First-principles data

| Formula | Space group | System | experimental value | Method | Remark | Result |
|---|---|---|---|---|---|---|
| Cd2ZnS3 | I-4m2 | biaxial ε_∥ = +3%, (001) plane | - | GGA-PBE | - | strain energy 7.095 meV per atom; mean in-plane normal stress in the tension-positive convention 1.617 GPa |
| B3 ZnO | - | - | ZnO (P63mc): volume 11.80 Å³/atom (diffraction) | GGA-PBE | - | volume 12.3 Å³/atom |
| hexagonal Na3Sb | - | - | band gap 1.1 eV (hexagonal, Na3As type, n-type) | optB88-vdW | - | theoretical electronic band gap 0.48 eV |
| ordered Ti0.5Zr0.5S2 | P3m1 | +1.5% uniaxial strain parallel to [11-20] | - | PBE+D3(BJ) | - | strain energy 1.709 meV per atom; uniaxial stress (tension positive) 1.891 GPa |
| WSn2ReS8 | P3m1 | - | - | revTPSS | doubtful: it includes the strain energy of another functional's geometry | ΔE_f -0.27 eV atom⁻¹ |
| KCo2O3 | R-3m | - | - | PBE+U | - | net spin moment 0.33 μB per atom |
| wurtzite AlP | P63mc | - | - | GGA-PBE | - | volume 20.9 Å³/atom |
| Hf3NbO8 | Pm-3m | at p = 4.5 GPa | - | SCAN | doubtful: the average over energy may be far from the value at the Fermi level itself, and can even change the other way | density of states within about 0.4 eV of the Fermi energy 0.328 states/eV per atom |